DFT results

Within HSE06+D3, C₁₈H₁₀O₃NSF₅ (P2₁, No. 4) is found to have an energy of formation of -0.35 eV per atom.

YCoGa3Ge (I4mm) was studied in r2SCAN, where its energy of formation equals -0.48 eV per atom.

HfGeTe₄ (Cmc2₁, No. 36) was studied in rev-vdW-DF2, where its energy of formation equals -0.45 eV per atom.

La₄IrO₇ (C2/m, No. 12) was studied in r2SCAN, where its energy of formation equals -3.15 eV per atom.

When HfAl3 (I4/mmm) is measured, the formation enthalpy is -148 kJ/mol (give or take 0.021, at 300 K, by direct drop calorimetry). Within revTPSS, D023 HfAl₃ (I4/mmm, No. 139) is found to have an energy of formation of -0.42 eV per atom.

HoTi₂Ga₄ (I4/mmm, No. 139) was studied in r2SCAN, where its energy of formation equals -0.61 eV per atom.

Within r2SCAN, Zr2S3 (P21/m) is found to have an energy of formation of -1.87 eV per atom.

Within r2SCAN, Mn₂Fe₂₁B₆ (Fm3̄m, No. 225) is found to have an energy of formation of -0.11 eV per atom.

Within r2SCAN, Ba₄OF₆ (P4̄2m, No. 111) is found to have an energy of formation of -3.84 eV per atom.

Within r2SCAN, HfZr₂ (P6/mmm, No. 191) is found to have an energy of formation of -0.03 eV per atom.

Within r2SCAN, KBaMn₄P₄ (Cmmm, No. 65) is found to have an energy of formation of -0.86 eV per atom.

Pr₂IrSi₃ (P6/mmm, No. 191) was studied in r2SCAN, where its energy of formation equals -0.96 eV per atom.

BaMgSn2O6 (P4/mmm) was studied in r2SCAN, where its energy of formation equals -2.06 eV per atom.

Within revTPSS, Mn3Ni (I4/mmm) is found to have an energy of formation of -0.08 eV per atom.

Ca5Ni3 (I4/mcm) was studied in r2SCAN, where its energy of formation equals 0.00 eV per atom.

SrZrSi₂O₇ (P2₁/c, No. 14) was studied in r2SCAN, where its energy of formation equals -3.35 eV per atom.

Within r2SCAN, SiC₄H₈Br₄ (P4̄2₁c, No. 114) is found to have an energy of formation of -0.15 eV per atom.

Ag₃PS₄ (I4̄2m, No. 121) was studied in r2SCAN, where its energy of formation equals -0.25 eV per atom.

ordered Hf₂.₅Zr₀.₅C₂ (C2/m, No. 12) was studied in r2SCAN, where its energy of formation equals -0.85 eV per atom.

Sc6S5 (C2/m) was studied in r2SCAN, where its energy of formation equals -1.93 eV per atom.

Fe₃Co (P4/mmm, No. 123) was studied in r2SCAN, where its energy of formation equals -0.13 eV per atom.

Cs₃Au (Cmcm, No. 63) was studied in optB86b-vdW, where its energy of formation equals -0.19 eV per atom.

Sr5Al9 (R-3m) was studied in r2SCAN, where its energy of formation equals -0.30 eV per atom.

SrSn₃Te₄ (P4/mmm, No. 123) was studied in r2SCAN+rVV10, where its energy of formation equals -0.69 eV per atom.